First-principles data

When monoclinic Ga$_2$O$_3$ (+3% biaxial strain in the (010) plane, other dimensions held) is calculated with hybrid DFT (HSE06), the computed band gap E$_g$ is 3.65 eV. Experiment gives unstrained Ga2O3 (C2/m) a band gap of 4.9 eV (direct).
When TaVN (space group #164) is calculated with DFT (r2SCAN), the mass density is 11.40 g cm⁻³, the average nearest-neighbor distance ⟨d$_{NN}$⟩ is 2.094 angstrom, the cell parameter a is 2.956 angstrom, the length of lattice vector c is 9.463 angstrom and the average V-site bond length (3 nearest neighbors) is 2.016 angstrom.
We ran BEEF-vdW on Sr$_2$PtH$_4$ (space group #139) and found that its computed band gap E$_g$ is 1.14 eV.
When TaPdAl (space group #107) is calculated with HSE03, the atomic volume is 15.4 A^3/atom.
When TiRh5 (space group Cmmm) (+2% uniaxial strain along [001], other dimensions held) is calculated with DFT (PBEsol), the density of states N(E) averaged over approximately E$_F$ ± 0.2 eV is 1.106 states/eV per atom, the total energy per atom referenced to zero strain is 6.741 meV/atom and the tension-positive uniaxial stress is 7.628 GPa.
We ran PET-OMat-S (machine-learned potential) on La$_2$AuAg$_3$ (space group #25) (at 1 GPa) and found that its minimum optical phonon frequency ω$_{min}$ at the Γ point (imaginary modes negative) is 50.64 1/cm.
We ran DFT (PBEsol) on RuB (space group #187) (+2% biaxial strain in the (10-10) plane) and found that its computed band gap E$_g$ is 0.00 eV.
When ZnZrRuRh (space group F-43m) is calculated with DFT (PBEsol), the density of states N(E) averaged over approximately E$_F$ ± 0.2 eV is 0.712 states/eV per atom, the mean Fermi velocity ⟨v$_F$⟩ is 3.996 10⁵ m/s, the G$_H$ is 73.53 GPa, the Hill-averaged Young's modulus is 196.1 GPa, the second-order elastic constant C$_{11}$ is 271.8 GPa and the second-order elastic constant C$_{12}$ is 158.8 GPa.
We ran DFT (r2SCAN) on HgInAt$_4$ (space group #82) and found that its mass density is 6.690 g cm⁻³, its average nearest-neighbor distance ⟨d$_{NN}$⟩ is 2.952 angstrom, its cell parameter a is 6.569 angstrom, its length of lattice vector c is 13.29 angstrom and its average Hg-site bond length (4 nearest neighbors) is 2.926 angstrom.
When Cu$_2$ZnSnSe$_3$Te (space group #8) (-2.4% biaxial strain in the (001) plane) is calculated with TM, the density of states N(E) averaged over approximately E$_F$ ± 0.2 eV is 0.048 states/eV per atom.
We ran DFT (LDA) on ScCu$_3$Ga$_2$O$_6$ (space group #164) and found that its computed band gap E$_g$ is 0.89 eV.
When CsRb$_2$InBr$_3$Cl (space group #6) (+1.6% biaxial strain in the (001) plane) is calculated with DFT (PBEsol) (remark: without LO-TO splitting), the maximum zone-center phonon frequency (no LO-TO splitting) is 131 1/cm.
When CaC$_2$N$_2$Se$_2$ (space group #15) is calculated with hybrid DFT (HSE06), the computed band gap E$_g$ is 4.08 eV.
We ran vdW-DF-cx on Mg$_3$BN$_3$ (space group #123) (+1.5% biaxial strain in the (001) plane) and found that its atomic volume is 11.0 A^3/atom. Measurements on unstrained Mg3BN3 (P63/mmc) find a volume of 12.46 Å³/atom (diffraction).
When Hf2ZrAl3 (space group Cmmm) is calculated with PET-OMat-S (machine-learned potential), the bulk modulus B is 105 GPa.
We ran DFT (PBEsol) on MoW2N6 (space group C222) and found that its bulk modulus B is 104 GPa.